Computed values

| crystal | symmetry | case | theory | remark | result | experimental value |
|---|---|---|---|---|---|---|
| InAl₅P₃As₃ | P3m1 | neutral phosphorus-on-arsenic antisite defect (site 1 of 3), 36-atom host supercell | DFT (PBEsol) | - | DOS near EF (about ±0.4 eV) 0.255 states/eV per atom | - |
| Cu₂Te₂O₅Cl₂ | P4̄ | - | BEEF-vdW | not the ground state | maximum site-projected spin moment 0.572 μ_B | ordered moment 0.88 μB (single crystal, for Cu, 2 K, single-crystal neutron diffraction with polarimetry) |
| BiS2 | C2/m | I substituting for S (site 4 of 4), 1 in 24 | HSE06+D3(BJ) | - | theoretical widest gap in the density of states around EF 1.346 eV; theoretical E_LUMO − E_HOMO 1.346 eV; total magnetization of the cell 1 μ_B; maximum site-projected spin moment 0.380 μ_B | undoped BiS2 (C2/m): optical gap 1.1 eV (at an unstated temperature, by UV-Vis-NIR spectroscopy) |
| Sn₆SiO₈ | F4̄3m | bismuth substitutional on tin, 8.33% Bi substitution | HSE06 hybrid DFT | doubtful: a hybrid seldom loses a moment, so this one has probably kept a false state from its start | theoretical widest gap in the density of states around EF 0.972 eV; theoretical E_LUMO − E_HOMO 0.000 eV; total magnetization of the cell 0.000 μ_B; maximum site-projected spin moment 0.000 μ_B | - |